Compound & Space group & System & measured & Functional & Remark & Result \\
\hline
Ta2NbN3 & P-62m & - & - & r2SCAN & - & atomic volume 11.4 A^3/atom \\
TiNb3 & P4/mmm & lattice parameters set to TiW3 values & - & r2SCAN & - & density of states within about 0.2 eV of the Fermi energy 1.461 states/eV per atom; Fermi-surface average of vF 4.303 10⁵ m/s; direction-averaged Drude plasma frequency 7.865 eV; ħω_p,ab 8.185 eV; Drude plasma frequency for light polarized along c 7.183 eV; bulk resistivity × MFP, directional mean 4.317 10⁻¹⁶ Ω m² \\
CoCuAl3 & P3m1 & - & - & EAM (force field) & - & compression modulus 90 GPa \\
zincite (zinc oxide) & - & - & hole mass 0.59 m_e (wurtzite) & r2SCAN & - & hole conductivity effective mass (directional harmonic mean) 0.568 m_0 \\
GaAlN2 & P-4m2 & - & - & HSE06@PBE & - & computed electronic band gap 4.08 eV \\
K3IO & Pm-3m & - & - & PBE & - & computed smallest valence-to-conduction band gap at the same k-point 1.123 eV \\
zinc blende cadmium telluride & - & (001) biaxial strain, ε∥ = +3%, ε⊥ = 0 & - & PBEsol & - & mean nearest-neighbor separation 2.868 Å; minimum first-shell coordination distance d_min of Te 2.868 Å; longest Te–X distance (X = first-shell neighbor) 2.868 Å \\
LiAlSi & P4/nmm & - & - & PBE+D3(BJ) & - & formation energy per atom -0.16 eV per atom \\
CdHgSSe & P3m1 & - & - & WC & - & compression modulus 59 GPa \\
NaLiCl2 & P4/mmm & - & - & PET-OMat-S (machine-learned potential) & - & energy of mixing ΔE_mix (reference states: NaCl and LiCl, both in space group Fm-3m) 37.56 meV atom⁻¹ \\
ScInAlN3 & P3m1 & lattice parameters set to ScInGaN3 values & - & LDA & - & computed electronic band gap 1.56 eV \\
TiTaW2 & P4/mmm & - & - & PBEsol & - & formation energy per atom -0.01 eV per atom \\
parascandolaite (potassium magnesium fluoride) & - & +0.8% isotropic strain within the (001) plane & - & GW (G₀W₀@PBE) & - & computed electronic band gap 11.31 eV \\
cadmium chloride & R-3m & at 6 gigapascals & - & PBE+D3(BJ) & doubtful & lattice thermal conductivity at 300 K, averaged over x, y and z 3.978 W/(m·K); κL,c(300 K) 3.470 W/(m·K); average lattice thermal conductivity of the isotopically pure crystal at 300 K 4.019 W/(m·K) \\
Mg3HgSe4 & P-43m & - & - & LDA & - & atomic volume 25.9 A^3/atom \\
Mg2Ni3N & R-3m & - & - & r2SCAN & - & C33 243.9 GPa; C44 36.31 GPa; direction-averaged Drude plasma frequency 4.343 eV; ħω_p,ab 3.714 eV; Drude plasma frequency for light polarized along c 5.386 eV; bulk resistivity × MFP, directional mean 11.64 10⁻¹⁶ Ω m² \\
In2BP3 & I-4m2 & - & - & PET-OMat-S (machine-learned potential) & - & isotropic shear modulus μ (Hill approximation) 38.09 GPa; modulus of elasticity (Hill average) 98.45 GPa; C11 129.3 GPa; C12 38.14 GPa; C13 60.25 GPa; C33 141.1 GPa \\
rock salt strontium selenide & - & - & band gap 3.81 eV (NaCl structure, 2 K, indirect, X-Gamma) & HSE06@PBE & - & computed electronic band gap 3.08 eV \\
HfSiC2 & P3m1 & - & - & PBEsol & without LO-TO splitting & highest optical phonon frequency at Γ 782 cm-1 \\
BSb & F-43m & - & - & WC & - & computed electronic band gap 0.67 eV \\
Hf2Ge & I4/mcm & +1.2% isotropic strain within the (001) plane & - & PBEsol & doubtful: the k-mesh, or the interpolation on it, may be too coarse & density of states within about 0.2 eV of the Fermi energy 0.364 states/eV per atom \\
ZB indium phosphide & - & -2.4% uniaxial deformation along [111] & unstrained InP (zincblende, F-43m): hole mass 0.6 m_e & PBE+D3(BJ) & - & hole conductivity effective mass (directional harmonic mean) 0.131 m_0 \\
MoRhAl2 & P4/mmm & - & - & PBEsol & - & lowest zone-center optical phonon frequency (negative if imaginary) 71.60 cm-1 \\
cubic strontium fluoride & - & at 5 gigapascals & SrF2 (Fm-3m) at ambient pressure: a = 5.78 Å, density 4.24 g/cm³ (theoretical full density) & PBEsol & - & lattice parameter a 5.638 Å; volumetric mass density 4.656 g/cc; mean nearest-neighbor separation 2.441 Å; minimum first-shell coordination distance d_min of F 2.441 Å; longest F–X distance (X = first-shell neighbor) 2.441 Å; ΔV/V0 -5.781 % \\
fcc platinum & - & at 10 gigapascals & Pt (Fm-3m) at ambient pressure: volume 15.09 Å³/atom (diffraction) & r2SCAN & - & atomic volume 14.8 A^3/atom \\
Sr2PdSe3 & Immm & - & - & r2SCAN & - & density of states within about 0.2 eV of the Fermi energy 0.412 states/eV per atom \\
RbLuS2 & R-3m & - & - & PBEsol & - & compression modulus 49 GPa \\
L12 LiAl3 & - & - & - & PBE & - & atomic volume 16.3 A^3/atom \\
lonsdaleite silicon & - & - & a = 3.8, c = 6.28 Å (δ, hP4, metastable, decompressed from β-Si); Si (α): density 2.33 g/cm³ (298 K) & PBEsol & - & volumetric mass density 2.326 g/cc; mean nearest-neighbor separation 2.348 Å; lattice parameter a 3.826 Å; c 6.326 Å; shortest Si–X distance (X any atom) 2.348 Å \\
GaBPSb & P3m1 & +3% isotropic strain within the (0001) plane & - & PET-OMAD-S (machine-learned potential) & - & lattice thermal conductivity at 300 K, averaged over x, y and z 47.48 W/(m·K); in-plane (⊥ c) lattice thermal conductivity at 300 K 51.62 W/(m·K); κL,c(300 K) 39.19 W/(m·K); average lattice thermal conductivity of the isotopically pure crystal at 300 K 50.18 W/(m·K) \\
rock-salt MgS & Fm-3m & at 15 GPa & MgS (Fm-3m): bulk modulus 78.9 GPa (powder, high-pressure equation of state) & PET-OMAD-S (machine-learned potential) & - & compression modulus 160 GPa \\
zinc blende boron arsenide & - & +1.2% isotropic strain within the (001) plane & - & r2SCAN & - & hole conductivity effective mass (directional harmonic mean) 0.211 m_0; ΔE vs. the undeformed cell 3.662 meV atom⁻¹; mean in-plane stress σ∥ (positive = tensile) 3.763 GPa \\